| compound | space group | system | method | average volume per atom [A^3/atom] | observed |
|---|---|---|---|---|---|
| Al3BN2Sb2 | P3m1 | - | r²SCAN | 16.7 | - |
| Ni₂Co₃Pd | P6̄m2, no. 187 | ε_biax = -1.5% in the (112̄0) plane | PET-OMat-S (machine-learned potential) | 11.5 | - |
| Au₄Al | Cmmm, no. 65 | - | HSE06 | 18.2 | Au4Al (P213): volume 16.59 Å³/atom (diffraction) |
| NdGeBi | Cmcm | - | SevenNet-l3i5 (machine-learned potential) | 28.0 | - |
| SbInSe₃ | P2₁/m, no. 11 | - | LDA | 26.0 | - |
| InAl₆Sb₃As₄ | C2/m, no. 12 | - | LDA | 20.4 | - |
| ScSiSe₃ | R3̄, no. 148 | - | r2SCAN+D3(BJ) | 24.2 | - |
| Ti₂ZnGe₃ | Amm2, no. 38 | ε_biax = -2% in the (100) plane | r²SCAN | 15.3 | - |
| Al₄S₄TeSe | Cm, no. 8 | - | rVV10 | 23.4 | - |
| Hf₃In₃Al₂ | P6̄2m, no. 189 | - | PBEsol | 20.1 | - |
| Zn₂HfO₄ | C2/m, no. 12 | - | r2SCAN+D3(BJ)-ATM | 12.6 | - |
| beryllium selenide (BeSe) | P4₂/mnm, no. 136 | +2% [001] uniaxial strain | PBEsol | 18.0 | - |